Computed values

[rVV10] W₂MoSi₆ (Fmmm) (remark: doubtful: it includes the strain energy of another functional's geometry): enthalpy of formation = -0.2 eV per atom
[DFT (PBE)] CuO(1 0 1) (P4₂/mmc), 5.1-Å-thick slab: work function = 5.6 eV; vs experiment: CuO (C2/c): work function 5.34 eV (photoelectric threshold of semiconductor, surface possibly not fully clean)
[DFT (PBEsol)] WC-type NbN (P-6m2), Ti substituting for Nb, 1 in 18: density of states N(E) averaged over approximately EF ± 0.4 eV = 0.187 states/eV per atom
[DFT (PBEsol)] α-SrSi₂(0 0 1), 4.9-Å-thick slab: surface energy per unit area = 0.9 J m-2
[DFT (PBEsol)] Ga₂AlInO₆ (R3): D_calc = 6.226 g/cm³, mean distance to the closest neighbouring atom = 1.935 Å, a = 5.086 Å, lattice parameter c = 13.47 Å, average nearest-neighbor distance around Al (CN = 6) = 1.943 Å, average nearest-neighbor distance around In (CN = 6) = 2.171 Å
[LAK] InAlP2 (P-4m2): calculated largest spacing between adjacent energy levels near the Fermi level = 2.340 eV, calculated energy of the lowest unoccupied state relative to the highest occupied state = 2.340 eV; vs experiment: Al0.5In0.5P (alloy, F-43m): smallest direct gap 2.69 eV (film, 5 K)
[LAK] GeSb₂Se₂Te₂ (R3m) (remark: doubtful: it includes the strain energy of another functional's geometry): enthalpy of formation = 0.0 eV per atom
[PW91] AgCuAl₂(1 1 0) (Pmmm), 10.2-Å-thick slab: density of states N(E) averaged over approximately EF ± 0.2 eV = 0.371 states/eV per atom
[r2SCAN meta-GGA] HfNiGeSi (P21/m), (010) surface, 5.5 Å film (remark: doubtful: it includes the strain energy of another functional's geometry): surface energy per unit area = 1.8 J m-2
[DFT (PBEsol)] La₃ScO₆ (Amm2), F_O (next to 5 La, 2 O and 1 Sc), x_F = 16.7%: net magnetic moment of the simulation cell (spin only) = 1 μB, largest atomic spin magnetic moment = 0.093 μB
[DFT-LDA] InGaS₂, atomically thin sheet: calculated Eg = 2.2 eV
[DFT-LDA] RbAlHf₂O₆ (P4/mmm): volume per atom = 14 A^3/atom
[MACE-MPA-0 (machine-learned potential)] Tm₂CdS₄ thiospinel: volume per atom = 25 A^3/atom
[r2SCAN meta-GGA] ZrW₂ (Fd3̄m), Sc_Zr, x_Sc = 12.5%: a = 7.633 Å, average distance from the impurity site to the 16 nearest atoms = 3.198 Å, per-atom volume change ΔV/V0 = -0.107 %
[DFT (PBE)] ZnHgSeTe (R3m), (11-20) surface, 8.8 Å film: ionization potential = 5.3 eV
[DFT (PBEsol)] PtGe₂ (Pnnm): density of states N(E) averaged over approximately EF ± 0.2 eV = 0.351 states/eV per atom
[PBE+D3] Ga₄B₂Sb₅P (P1) (remark: doubtful: the gap is so narrow that the bands may be inverted): hole effective mass (harmonic mean over directions) = 0.120 m_0
[HSE06 hybrid DFT] InGa₃Te₂Se₂ (P3m1), In_Ga (q = 0) (next to 1 Ga and 3 Te), 32 atoms per supercell (remark: doubtful: the step to a band edge, which was taken from another method's bands, may not hold here): calculated largest spacing between adjacent energy levels near the Fermi level = 0.454 eV, calculated energy of the lowest unoccupied state relative to the highest occupied state = 0.454 eV
[DFT (PBEsol)] Ti4C3N (R-3m), (11-20) surface, 7.6 Å film: surface energy per unit area = 3.7 J m-2
[DFT (PBEsol)] WSeTe, Nb substituting for W in a sheet, 1 in 12: calculated largest spacing between adjacent energy levels near the Fermi level = 1.425 eV, calculated energy of the lowest unoccupied state relative to the highest occupied state = 0.000 eV
[r2SCAN+D3(BJ)] ScSbSeTe₂ (R3m) (remark: doubtful): average electron effective mass = 0.35 m_0
[DFT-LDA] Mo4S2Se5Te (P3m1) (remark: doubtful: it includes the strain energy of another functional's geometry): enthalpy of formation = -0.7 eV per atom
[DFT (PBE)] zincblende ZnS: a = 5.447 Å; vs experiment: a = 5.41 Å (cubic, 300 K)
[rSCAN] RbTlO (P4/nmm), N_O, substituted fraction x = 1/8 (remark: doubtful): net magnetic moment of the simulation cell (spin only) = 1 μB